Simulation summary

Crystal  Space group  System  observed  Functional  Remark  Result
Al$_{2}$InAs$_{2}$P  P3m1, #156  -  -  LDA  -  computed smallest direct gap 1.430 eV
Sn$_{2}$GaVMn  Cmce, #64  -  -  PBE  -  formation energy -0.05 eV/atom
Ge$_{9}$Si  I-4m2, #119  -  -  PBEsol  -  volume 22.5 Å³/atom
Sb$_{2}$Te$_{3}$ (antimony(III) telluride)  -  2D sheet, in-plane strain: -0.5%, biaxial  -  PBE  -  mean distance to the nearest neighbour 3.042 Å; height between the outermost atoms 7.437 Å; shortest distance from Sb to its first shell of neighbours 3.007 Å; longest distance from Sb to its first shell of neighbours 3.182 Å
Sn$_{3}$KP$_{3}$  Pnma, #62  uniaxial [010] strain of -2.4%  -  PET-MAD-S 1.6 (machine-learned potential)  -  volume 29.1 Å³/atom
PbBi  Pm-3m  -  -  TPSS  -  density of states within about 0.2 eV of the Fermi level 0.618 states/eV per atom; mean Fermi velocity 11.20 10⁵ m/s
Al2SeS  Pmn21  -1.6% uniaxial strain along [100]  -  PBE  -  volume 25.1 Å³/atom
ReMoS$_{3}$Te  P3m1, #156  under biaxial strain of -1.5% in the (0001) plane  -  LDA  -  density of states within about 0.2 eV of the Fermi level 0.294 states/eV per atom
R8 germanium  -  -  Ge (Fd-3m): volume = 22.64 Å³/atom (298 K, diffraction)  PET-OMat-S (machine-learned potential)  -  volume 21.7 Å³/atom
Zn$_{3}$Ni$_{2}$Si  Fd-3m, #227  at p = 3 GPa  Zn3Ni2Si (eta (unfilled Ti2Ni type), Fd-3m) at ambient pressure: a = 10.718 Å  PBE  -  lattice constant a 10.66 Å; density 7.498 g/cm³; mean distance to the nearest neighbour 2.402 Å; shortest distance from Zn to its first shell of neighbours 2.478 Å; longest distance from Zn to its first shell of neighbours 2.831 Å; change in volume -2.138 %
Ni$_{2}$P$_{2}$S$_{3}$Se$_{3}$  R3, #146  -  -  optB88-vdW  -  volume 20.5 Å³/atom
beta-silicon nitride  -  -  Si3N4 (c (cubic), Fd-3m): band gap = 4.8 eV  PBE+D3(BJ)  -  computed smallest direct gap 4.518 eV
ScAlO3  C2/m  -0.75% biaxial strain in the (001) plane  unstrained ScAlO3 (perovskite, Pnma): density = 4.28 g/cm³  PBE  -  lattice constant a 10.94 Å; lattice constant b 3.002 Å; lattice constant c 6.655 Å; density 3.771 g/cm³; mean distance to the nearest neighbour 1.925 Å; shortest distance from Al to its first shell of neighbours 1.804 Å
SnCu$_{2}$Co  P4mm, #99  -  -  r²SCAN  -  density of states within about 0.2 eV of the Fermi level 0.525 states/eV per atom; mean Fermi velocity 4.430 10⁵ m/s; spin polarisation near the Fermi level -31.34 %; largest spin moment on one atom 1.148 μB
Zr2NbCN2  Cm  Cm order with 67% unlike pairs  -  LDA  doubtful: the average over energy may be far from the value at the Fermi level itself, and can even change the other way  density of states within about 0.4 eV of the Fermi level 0.476 states/eV per atom
MnCo4Ni3  P-4m2  -1% uniaxial strain along [001]  -  MEAM (force field)  -  energy relative to the unstrained cell 0.528 meV/atom; uniaxial stress, positive in tension -1.520 GPa
RbNiGaF6  Imma  -  -  PBE+U  -  volume 15.4 Å³/atom
19H-silicon carbide  -  under biaxial strain of +0.5% in the (10-10) plane  unstrained SiC (α, P63mc): electron mass = 0.6 m_e (averaged effective mass)  r²SCAN  -  mean electron effective mass 0.40 m_e
ZnCdCuO$_{3}$  P3m1, #156  -  -  PBEsol  -  formation energy -0.93 eV/atom
IrMn$_{4}$Li$_{7}$O$_{12}$  C2, #5  -  -  LDA  -  largest spin moment on one atom 3.387 μB
OsPt2Ni  P4/mmm  -  -  PBEsol  doubtful  mean Fermi velocity 3.348 10⁵ m/s
MnRh2O4  Fd-3m  +2.25% shear strain between [001] and [110]  -  PBE  doubtful  mean electron effective mass 0.66 m_e
TiSi$_{3}$O$_{8}$  C2, #5  -  -  LDA  -  formation energy -3.03 eV/atom
MgB$_{2}$ZrO$_{6}$  R-3, #148  under biaxial strain of -1.5% in the (0001) plane  -  HSE06@PBE  -  computed band gap 6.52 eV
Co$_{3}$Pt$_{2}$Fe$_{3}$  P-4m2, #115  -  -  PBE  -  density 12.06 g/cm³; mean distance to the nearest neighbour 2.598 Å; lattice constant a 3.678 Å; lattice constant c 7.477 Å; mean distance from the Co site to its 12 nearest neighbours 2.610 Å
B1 magnesium selenide  -  -  -  r²SCAN  without LO-TO splitting  highest zone-center phonon frequency 184 cm-1
HfZrSn$_{2}$O$_{6}$  P4/mmm, #123  -  -  PBE  doubtful  hole mass (harmonic mean over directions) 0.415 m_e
Ga$_{6}$Y  Pm-3m, #221  -  Ga6Y (P4/nbm): volume = 19.07 Å³/atom (diffraction)  SevenNet-l3i5 (machine-learned potential)  -  volume 29.3 Å³/atom
ZrHfCa$_{2}$O$_{6}$  Fm-3m, #225  with the lattice vectors of Sr$_{2}$HfZrO$_{6}$  -  PBE  -  computed band gap 3.53 eV
Co$_{6}$TiLiC$_{2}$  P4/mmm, #123  -  -  PBEsol  -  volume 10.2 Å³/atom
Li$_{2}$Na  Fd-3m, #227  at p = 2.5 GPa  -  PBEsol  -  lattice constant a 8.077 Å; density 0.930 g/cm³; mean distance to the nearest neighbour 3.020 Å; mean distance from the Li site to its 6 nearest neighbours 2.855 Å
Rb2AgAsI6  Fm-3m  at 2 GPa  -  GLLB-SC  -  computed band gap 0.44 eV